Calculations on Ba4InNbO8 [C2/m] with MACE-MPA-0 (machine-learned potential) yield a lowest zone-centre optic mode frequency (negative when imaginary) of -153.4 cm^-1.
Calculations on GaAl3O6 [Cm] with WC yield a calculated minimum direct band gap of 3.707 eV. In the lab, GaAl3O6 (alloy, R-3c) shows a band gap of 7.88 eV (film, XPS energy-loss onset).
With PBEsol, we obtain for TiSiO4 [P2] a V/N of 15.9 Å³/atom.
Calculations on FeO3Sc [Cc, monoclinic] with PBE+U yield a V/N of 11.4 Å³/atom.